Calculations on Mg$_2$Ga$_2$SeS$_4$ in P3m1, no. 156 with r2SCAN+rVV10 yield a theoretical band gap of 1.73 eV.

Calculations on K2Hf3Se6 in P-31m with r²SCAN yield a theoretical band gap of 0.00 eV.

With r²SCAN, we obtain for Rh$_2$Pt$_3$ in I4/mmm, no. 139 a theoretical band gap of 0.00 eV.

With HSE06, we obtain for Ni8CoRh15O32 in P-1 a theoretical band gap of 2.55 eV.

Calculations on LiAg$_7$Cr$_8$Zr$_8$S$_{32}$ in Fmm2, no. 42 with HSE06 yield a theoretical band gap of 1.46 eV.

With HSE06, we obtain for Co8Rh15VS32 in R-3m a theoretical band gap of 1.36 eV.

With r2SCAN+rVV10, we obtain for CuNi(CN)$_4$ in Cmcm, no. 63 a theoretical band gap of 1.20 eV. Experimentally, it has a band gap of 2.7 eV (powder, diffuse reflectance edge).

With r2SCANh, we obtain for Ag16Cd7SnSi8S32 in Cm a theoretical band gap of 2.15 eV.

With HSE06, we obtain for Sc$_2$SiSe in I4$_1$/amd, no. 141 a theoretical band gap of 0.00 eV.

Calculations on Ba$_3$(PSe$_4$)(PO$_4$) in P$\bar{1}$, no. 2 with DD-r2SCANH with spin-orbit coupling yield a theoretical band gap of 3.03 eV.

With HSE06, we obtain for Al$_2$WO$_6$ in Pbcn, no. 60 a theoretical band gap of 4.02 eV.

With HSE06, we obtain for HfTeO$_5$ in Cc, no. 9 a theoretical band gap of 3.09 eV.

With HSE06, we obtain for Gd$_3$InTa$_{12}$O$_{36}$ in Cm, no. 8 a theoretical band gap of 4.78 eV.

Calculations on åkermanite-type Sr$_2$CoSi$_2$O$_7$ with HSE06 yield a theoretical band gap of 4.46 eV.

Calculations on Zn$_{15}$IrO$_{12}$S$_4$ in Cm, no. 8 with HSE06 yield a theoretical band gap of 1.79 eV.

Calculations on Rb$_{24}$Pb$_7$BiF$_{48}$ in P1, no. 1 with HSE06 yield a theoretical band gap of 1.54 eV.

Calculations on PdPS in Pbcn, no. 60 with HSE06 yield a theoretical band gap of 1.81 eV. In experiments on it, the band gap is 1.45 eV.

With HSE06, we obtain for hexagonal NdPO$_4$ (remark: 4f levels left out) a theoretical band gap of 7.03 eV.

With HSE06, we obtain for PbSnO$_2$ in Pmmn, no. 59 a theoretical band gap of 0.54 eV.

With QSGW, we obtain for PbTa$_2$O$_6$ in Pnma, no. 62 a theoretical band gap of 5.05 eV.

With r²SCAN, we obtain for SrLaPt in Pmmn, no. 59 a theoretical band gap of 0.00 eV.

Calculations on SrCu$_{16}$Cd$_7$Sn$_8$S$_{32}$ in I$\bar{4}$2m, no. 121 with r2SCANh yield a theoretical band gap of 1.01 eV.

Calculations on ZnBeTe$_2$ in P$\bar{4}$m2, no. 115 with DD-r2SCANH with spin-orbit coupling yield a theoretical band gap of 2.48 eV.

With r2SCAN+rVV10, we obtain for Fe$_2$VSe$_3$ in Pmmn, no. 59 a theoretical band gap of 0.00 eV.

With HSE06, we obtain for Rb$_3$Nb(O$_2$)$_4$ in I$\bar{4}$2m, no. 121 a theoretical band gap of 4.67 eV.

Calculations on Ti$_4$SnO$_{10}$ in P$\bar{1}$, no. 2 with HSE06 yield a theoretical band gap of 3.52 eV.

With G0W0 with spin-orbit coupling, we obtain for InSiSe$_3$ in P$\bar{3}$1m, no. 162 a theoretical band gap of 1.68 eV.

With r2SCAN+rVV10, we obtain for ordered Hg$_{0.25}$Cd$_{0.75}$Se in Pmn2$_1$, no. 31 a theoretical band gap of 0.64 eV.

Calculations on Mg$_2$AsN$_3$ in Cmc2$_1$, no. 36 (start: r²SCAN) with GW (G0W0 from r2SCAN) yield a theoretical band gap of 4.71 eV.

Calculations on ordered K$_{0.25}$Na$_{0.75}$Li$_3$SiO$_4$ in I4/m, no. 87 with DD-r2SCANH yield a theoretical band gap of 9.08 eV.

Calculations on Li2IrO3 in C2/c (no spin) with r²SCAN yield a theoretical band gap of 0.47 eV. When Li2IrO3 (C2/m) is measured, the band gap is 0.34 eV (optical conductivity onset).

With r²SCAN, we obtain for GdYGa$_2$O$_6$ in Pmc2$_1$, no. 26 a theoretical band gap of 4.72 eV.